First-principles data

Ba2PbSn3O9 (No. 123), at 7.5 GPa
functional: DFT (r2SCAN)
conduction-band effective mass: 0.26 m₀

Al3Mn (No. 221)
functional: DFT (r2SCAN)
remark: doubtful
bulk modulus K: 82 GPa

GaN5O14 (No. 82), +4.5% biaxial strain in the (001) plane
functional: rev-vdW-DF2
cell volume per atom: 13 Å^3/atom
lab value: unstrained GaN5O14 (C2): volume = 12.78 Å³/atom (173 K, diffraction)

V4InC3 (No. 194)
functional: DFT-PBEsol
formation enthalpy: -0.5 eV atom⁻¹